DFT results

Formula; Symmetry; Case; Method; Remark; Result; experiment
CsCl-type AlIr; -; at 2.5 GPa; PBE; -; volume 13.6 Å³/atom; -
dolomite C2CaMgO6; R-3; -3% biaxial strain in the (0001) plane, other dimensions held; HSE06@PBE; -; theoretical band gap 7.30 eV; -
BGeLiO4; I-4; -; WC; doubtful; hole mass (harmonic mean over directions) 3.917 m_e; -
LiNi2Ge; Fm-3m; on the lattice of LiNi2Sn; PBEsol; -; "mean distance to the nearest neighbour 2.561 Å; mean distance from the Ge site to its 8 nearest neighbours 2.561 Å"; -
zinc-blende aluminum arsenide; -; -; HSE06@PBE; -; theoretical smallest direct gap 2.756 eV; smallest direct gap 2.9 eV (zinc blende, photoresponse of surface barrier contact)
auricupride (AuCu3); -; -; r2SCAN; doubtful; mean Fermi velocity 8.820 10⁵ m/s; -
L21 Au2HfIn; -; -; LDA; -; density of states within about 0.2 eV of the Fermi level 0.308 states/eV per atom; -
otavite (CdCO3); R-3c; +0.75% uniaxial strain along [0001]; PBEsol; -; "energy relative to the unstrained cell 0.088 meV/atom; uniaxial stress, positive in tension 0.395 GPa"; -